Al7 Ir1 Pt4 in P2/m, at 8 GPa by PBEsol → D(E) averaged from about 0.4 eV below to about 0.4 eV above E_F 0.313 states/eV per atom
ordered In0.5Sc0.5N in P3m1, +2% biaxial strain in the (0001) plane by PET-MAD-S 1.6 (machine-learned potential) → volume 15 Å³/atom
PbMgBr2I2 in Pmm2 by r2SCAN+D3(BJ) → theoretical VBM–CBM gap 2.5 eV
Ta2O5 in Pmmn by r2SCAN+rVV10 → volume 14 Å³/atom; vs expt.: Ta2O5 (Pmmm): volume 12.73 Å³/atom (diffraction)
Cl3 P1 Sr3 in Pm-3m, on the lattice of Ca3PCl3 by PBE → theoretical VBM–CBM gap 1.0 eV
Mn2VSbTe5, sheet by PBE → theoretical VBM–CBM gap 0.0 eV
Sb4GaVO10 in Cm by r2SCANh → theoretical smallest direct gap 3.101 eV
Pb1 Si2 in I-4m2 by PBE → lowest optical phonon frequency at Γ (imaginary shown as negative) 39.71 cm^-1
Sn2SSe in Pmn21 by rVV10 → theoretical VBM–CBM gap 0.7 eV
O4 Ti1 V1 in Cm, +1.2% biaxial strain in the (010) plane by PBE → net spin moment 0.2 μB per atom
HfWO4 in Pc by r2SCAN → D(E) averaged from about 0.4 eV below to about 0.4 eV above E_F 0.343 states/eV per atom
Al1 As2 Ga4 In1 P4 in Cm by PBEsol → volume 22 Å³/atom
C2 Cs2 Pd1 in P-3m1, at 2 GPa by PBE → a-axis lattice constant 5.536 angstrom, lattice constant c 5.277 angstrom, density 4.699 g/cm³, mean nearest-neighbour distance 2.206 angstrom, shortest center-to-vertex distance in the Pd coordination polyhedron 2.006 angstrom, distance from palladium to the furthest atom in its first coordination sphere 2.006 angstrom; vs expt.: C2 Cs2 Pd1 (P-3m1) at ambient pressure: a = 5.624 Å (X-ray powder diffraction)
Ti3 Zn1 in Pm-3m, on the lattice of Ti3Ag by WC → theoretical VBM–CBM gap 0.0 eV
As4 Mg2 Si1 Sn1 in I-4, -3% biaxial strain in the (110) plane by HSE06 → theoretical VBM–CBM gap 1.8 eV
Ba1 Sb2 in P21/m, +1.5% biaxial strain in the (001) plane by PBEsol → D(E) averaged from about 0.2 eV below to about 0.2 eV above E_F 0.172 states/eV per atom, elastic strain energy 2.593 meV/atom, average of the two in-plane principal stresses (tension taken as positive) 0.837 GPa